| Crystal | Space group | Case | Functional | Result | lab value |
|---|---|---|---|---|---|
| Au₄InSbSn₂ | Pmm2 | - | HSE06 | DOS within ~0.2 eV of E_F 0.351 states/eV per atom | - |
| Ba₃Ge₂O₆Sr | P-3m1 | (10-10) plane strained biaxially by +2% | HSE06 | cell length c 7.148 Å; crystal density 5.380 g/cm3; mean nearest-neighbor separation 2.136 Å; d_min(O–first shell) 1.838 Å; longest O bond length in the first coordination shell 1.844 Å; out-of-plane strain ε_⊥ for the (10-10) orientation -1.577 % | - |
| InSiTe₃ | P-31m | - | vdW-DF3-opt1 | theoretical E_g 0.33 eV | - |
| PtRu₂W | Amm2 | - | revTPSS | mean atomic volume 14.3 A^3/atom | - |
| Ti5Co | P4/mmm | - | HSEsol | theoretical E_g 0.00 eV | - |
| Pd₅Pt | P-62m | - | EAM (force field) | bulk modulus B_0 192 GPa | - |
| In | I4/mmm | uniaxial strain ε = +1% along [001] | TM | mean atomic volume 25.1 A^3/atom | unstrained In (I4/mmm): volume = 26.02 Å³/atom (diffraction) |
| C₁₄H₈S₆ | P2₁/c | pressurized to 4 GPa | r²SCAN+D3(BJ) | mean atomic volume 10.8 A^3/atom | C14H8S6 (P21/c) at ambient pressure: volume = 13.42 Å³/atom (298 K, diffraction) |